Computed values

GGA-PBE predicts that NiPt (space group Pm-3m) has a density of states N(E) averaged over approximately EF ± 0.2 eV of 1.681 states/eV per atom and a Fermi-surface average of vF of 3.215 10⁵ m/s.
PBEsol+D3(BJ) predicts that ordered MgSn0.5Si0.5O3 (space group R3, no. 146) has a theoretical smallest valence-to-conduction band gap at the same k-point of 3.741 eV.
GFN1-xTB (tight binding) gives an isolated sheet of zirconium disulphide (ZrS2) (isotropic in-plane strain of +1.5%) an energy difference ΔE with respect to the unstrained lattice of 3.694 meV per atom and a mean in-plane 2D stress (positive = tensile) of 0.925 N/m.
SevenNet-0 (machine-learned potential) gives L12 Pd3Sn a volume of 16.6 Å³/atom. Experiment gives it a volume of 15.71 Å³/atom (diffraction).
BLYP gives Hg2CrGe2 (space group Imm2, no. 44) a theoretical band gap of 0.00 eV.
LDA predicts that MnFeNi6 (space group P4/mmm, no. 123) has a density of states N(E) averaged over approximately EF ± 0.2 eV of 0.791 states/eV per atom, an electron spin polarization in an energy window around EF of -35.80 % and a highest spin moment of any atom of 3.141 μ_B.
PET-OMat-S (machine-learned potential) gives YScAlN3 (space group Cmmm, no. 65) a formation energy per atom of -1.43 eV/atom.
RPBE gives A15 vanadium-gallium a density of states N(E) averaged over approximately EF ± 0.2 eV of 1.876 states/eV per atom.